DFT results

Within DFT-PBEsol, InCuGa2O4 [P-6m2] (-1.6% biaxial strain in the (10-10) plane) is found to have a unit-cell edge length c of 12.05 Å, a density ρ of 6.849 g/cm^3, a mean nearest-neighbour distance of 1.948 Å, a minimum distance from O to its nearest neighbors of 1.822 Å, a distance from O to its farthest first-shell neighbor of 2.214 Å and an out-of-plane strain normal to (10-10) of 1.108 %.

NbWS2Se2 [P-6m2] (+1.5% uniaxial strain along [11-20]) was studied in PBE+D3(BJ), where its unit-cell edge length c equals 12.37 Å, its density ρ equals 7.145 g/cm^3, its mean nearest-neighbour distance equals 2.495 Å, its minimum distance from Nb to its nearest neighbors equals 2.562 Å, its distance from Nb to its farthest first-shell neighbor equals 2.572 Å and its average transverse strain equals -0.316 %.

Within PBE+D3(BJ), AuBr [P42/ncm] (-2% uniaxial strain along [100]) is found to have a unit-cell edge length c of 12.41 Å, a density ρ of 8.455 g/cm^3, a mean nearest-neighbour distance of 2.487 Å, a minimum distance from Br to its nearest neighbors of 2.487 Å, a distance from Br to its farthest first-shell neighbor of 2.487 Å and an average transverse strain of 0.834 %. In the lab, unstrained AuBr (P42/ncm) shows a = 4.296, c = 12.146 Å (diffraction). In the lab, unstrained AuBr (phase not stated) shows a density of 7.9 g/cm³.

Within DFT-PBEsol, magnesium antimonide (Mg3Sb2) [P-3m1] (-2% biaxial strain in the (10-10) plane) is found to have a unit-cell edge length c of 7.041 Å, a density ρ of 4.158 g/cm^3, a mean nearest-neighbour distance of 2.855 Å, a minimum distance from Sb to its nearest neighbors of 2.813 Å, a distance from Sb to its farthest first-shell neighbor of 3.134 Å and an out-of-plane strain normal to (10-10) of 1.924 %. When unstrained Mg3Sb2 (P-3m1) is measured, a = 4.564, c = 7.231 Å (polycrystal, powder X-ray diffraction) and the density is 3.99 g/cm³.

Pt2In3Ga [P-4m2] (-2% uniaxial strain along [100]) was studied in DFT-PBE, where its unit-cell edge length c equals 6.434 Å, its density ρ equals 10.43 g/cm^3, its mean nearest-neighbour distance equals 2.724 Å, its minimum distance from Pt to its nearest neighbors equals 2.685 Å, its distance from Pt to its farthest first-shell neighbor equals 2.812 Å and its average transverse strain equals 0.754 %.

Within DFT-PBEsol, Li4NH [I41/a] (-1% biaxial strain in the (100) plane) is found to have a unit-cell edge length c of 9.714 Å, a density ρ of 1.257 g/cm^3, a mean nearest-neighbour distance of 1.939 Å, a minimum distance from Li to its nearest neighbors of 1.915 Å and a distance from Li to its farthest first-shell neighbor of 2.175 Å. In the lab, unstrained Li4NH (I41/a) shows a = 4.877, c = 9.877 Å (293 K, diffraction).

Within rev-vdW-DF2, Sc2Ge2Te5 [P-3m1] (-1.6% biaxial strain in the (10-10) plane) is found to have a unit-cell edge length c of 16.79 Å, a density ρ of 5.778 g/cm^3, a mean nearest-neighbour distance of 2.900 Å, a minimum distance from Ge to its nearest neighbors of 2.943 Å, a distance from Ge to its farthest first-shell neighbor of 2.985 Å and an out-of-plane strain normal to (10-10) of 0.924 %.

Within DFT-PBE, Fe3Co2Ni [P4/mmm] (+0.5% biaxial strain in the (100) plane) is found to have a unit-cell edge length c of 8.403 Å, a density ρ of 8.204 g/cm^3, a mean nearest-neighbour distance of 2.466 Å, a minimum distance from Ni to its nearest neighbors of 2.472 Å, a distance from Ni to its farthest first-shell neighbor of 2.898 Å and an out-of-plane strain normal to (100) of -0.805 %.

BaSrHf2O6 [P4/mmm] (+1.6% uniaxial strain along [100]) was studied in DFT-PBEsol, where its unit-cell edge length c equals 8.226 Å, its density ρ equals 7.939 g/cm^3, its mean nearest-neighbour distance equals 2.228 Å, its minimum distance from Ba to its nearest neighbors equals 2.936 Å, its distance from Ba to its farthest first-shell neighbor equals 2.970 Å and its average transverse strain equals -0.290 %.

Within DFT-PBEsol, WNb3 [P4/mmm] (+0.8% biaxial strain in the (100) plane) is found to have a unit-cell edge length c of 3.263 Å, a density ρ of 11.28 g/cm^3, a mean nearest-neighbour distance of 2.789 Å, a minimum distance from W to its nearest neighbors of 2.789 Å, a distance from W to its farthest first-shell neighbor of 2.825 Å and an out-of-plane strain normal to (100) of -1.111 %.

Within DFT-PBE, scheelite hafnium germanate (-1.5% uniaxial strain along [100]) is found to have a unit-cell edge length c of 10.64 Å, a density ρ of 8.316 g/cm^3, a mean nearest-neighbour distance of 1.846 Å, a minimum distance from Ge to its nearest neighbors of 1.789 Å, a distance from Ge to its farthest first-shell neighbor of 1.793 Å and an average transverse strain of 0.473 %. When unstrained HfGeO4 (scheelite, I41/a) is measured, a = 4.85, c = 10.5 Å.

Y3AlO6 [R3] (-3.6% uniaxial strain along [11-20]) was studied in DFT-PBEsol, where its unit-cell edge length c equals 14.35 Å, its density ρ equals 5.228 g/cm^3, its mean nearest-neighbour distance equals 2.017 Å, its minimum distance from Y to its nearest neighbors equals 2.144 Å, its distance from Y to its farthest first-shell neighbor equals 2.406 Å and its average transverse strain equals 1.423 %.

Ta5P6 [P63/mcm] (+2.25% biaxial strain in the (10-10) plane) was studied in DFT-PBEsol, where its unit-cell edge length c equals 11.87 Å, its density ρ equals 9.794 g/cm^3, its mean nearest-neighbour distance equals 2.498 Å, its minimum distance from Ta to its nearest neighbors equals 2.496 Å, its distance from Ta to its farthest first-shell neighbor equals 2.596 Å and its out-of-plane strain normal to (10-10) equals -1.468 %.

Within DFT (LDA), LiBeAs [P4/nmm] (+2% uniaxial strain along [100]) is found to have a unit-cell edge length c of 6.042 Å, a density ρ of 3.613 g/cm^3, a mean nearest-neighbour distance of 2.391 Å, a minimum distance from As to its nearest neighbors of 2.292 Å, a distance from As to its farthest first-shell neighbor of 2.322 Å and an average transverse strain of -0.223 %. Experimentally, unstrained LiBeAs (ZrSiS type, P4/nmm) has a = 3.749, c = 6.219 Å (single crystal, X-ray diffraction) and a density of 3.41 g/cm³ (single crystal).

calcium cyanamide (CaCN2) [R-3m] (+1.2% uniaxial strain along [11-20]) was studied in DFT-PBE, where its unit-cell edge length c equals 14.84 Å, its density ρ equals 2.223 g/cm^3, its mean nearest-neighbour distance equals 1.547 Å, its minimum distance from C to its nearest neighbors equals 1.237 Å, its distance from C to its farthest first-shell neighbor equals 1.237 Å and its average transverse strain equals -0.278 %. Experimentally, unstrained CaCN2 (R-3m) has a = 3.701, c = 14.714 Å (diffraction). Experimentally, unstrained CaCN2 (trigonal, R-3m) has a density of 2.29 g/cm³ (293 K).

BaC8 [Fddd] was studied in DFT-PBE (remark: doubtful), where its unit-cell edge length c equals 20.75 Å and its average Ba-site bond length (12 nearest neighbors) equals 2.982 Å.

Within DFT-PBE, MgAl2SiO6 [P-6m2] (remark: doubtful) is found to have a unit-cell edge length c of 11.67 Å.

Within DFT-PBEsol, ReRu3 [P63/mmc] (+0.75% biaxial strain in the (10-10) plane) is found to have a unit-cell edge length c of 4.315 Å, a density ρ of 14.80 g/cm^3, a mean nearest-neighbour distance of 2.662 Å, a minimum distance from Ru to its nearest neighbors of 2.660 Å, a distance from Ru to its farthest first-shell neighbor of 2.736 Å and an out-of-plane strain normal to (10-10) of -0.482 %.

Within DFT-r2SCAN, chromia (Cr2O3) [R-3c] (+2% biaxial strain in the (10-10) plane) is found to have a unit-cell edge length c of 13.94 Å, a density ρ of 5.103 g/cm^3, a mean nearest-neighbour distance of 1.975 Å, a minimum distance from O to its nearest neighbors of 1.974 Å, a distance from O to its farthest first-shell neighbor of 2.037 Å and an out-of-plane strain normal to (10-10) of -1.802 %. Experiment gives unstrained Cr2O3 (corundum, R-3c) a = 4.93, c = 13.56 Å. Experiment gives unstrained Cr2O3 (eskolaite, R-3c) a density of 5.21 g/cm³ (298 K).

double perovskite La2CrFeO6 [R-3] (-1.5% uniaxial strain along [1-100]) was studied in DFT-PBEsol, where its unit-cell edge length c equals 13.36 Å, its density ρ equals 6.899 g/cm^3, its mean nearest-neighbour distance equals 2.028 Å, its minimum distance from Cr to its nearest neighbors equals 1.931 Å, its distance from Cr to its farthest first-shell neighbor equals 1.939 Å and its average transverse strain equals 0.759 %.

Os4GeSi3 [R3] (+3% biaxial strain in the (11-20) plane) was studied in DFT-PBEsol, where its unit-cell edge length c equals 8.616 Å, its density ρ equals 13.39 g/cm^3, its mean nearest-neighbour distance equals 2.395 Å, its minimum distance from Os to its nearest neighbors equals 2.375 Å, its distance from Os to its farthest first-shell neighbor equals 3.046 Å and its out-of-plane strain normal to (11-20) equals -2.055 %.

BaZnCO3F2 [P63/m] (-1.5% biaxial strain in the (10-10) plane) was studied in DFT-PBEsol, where its unit-cell edge length c equals 9.626 Å, its density ρ equals 5.134 g/cm^3, its mean nearest-neighbour distance equals 1.744 Å, its minimum distance from Zn to its nearest neighbors equals 2.006 Å, its distance from Zn to its farthest first-shell neighbor equals 2.019 Å and its out-of-plane strain normal to (10-10) equals 1.247 %. In experiments on unstrained BaZnCO3F2 (P63/m), a = 4.852, c = 9.854 Å (diffraction).

Within DFT-PBEsol, ditantalum silicide (Ta2Si) [I4/mcm] (+1.5% biaxial strain in the (100) plane) is found to have a unit-cell edge length c of 5.113 Å, a density ρ of 13.42 g/cm^3, a mean nearest-neighbour distance of 2.604 Å, a minimum distance from Si to its nearest neighbors of 2.557 Å, a distance from Si to its farthest first-shell neighbor of 2.634 Å and an out-of-plane strain normal to (100) of -1.416 %. When unstrained Ta2Si (C16, I4/mcm) is measured, the density is 13.5 g/cm³ (calculated from lattice constants). When unstrained Ta2Si (CuAl2 type, I4/mcm) is measured, a = 6.157, c = 5.04 Å.

Within DFT-r2SCAN, Ti4VN5 [R-3m] (+0.75% biaxial strain in the (11-20) plane) is found to have a unit-cell edge length c of 36.70 Å, a density ρ of 5.494 g/cm^3, a mean nearest-neighbour distance of 2.105 Å, a minimum distance from N to its nearest neighbors of 2.090 Å, a distance from N to its farthest first-shell neighbor of 2.140 Å and an out-of-plane strain normal to (11-20) of -0.448 %.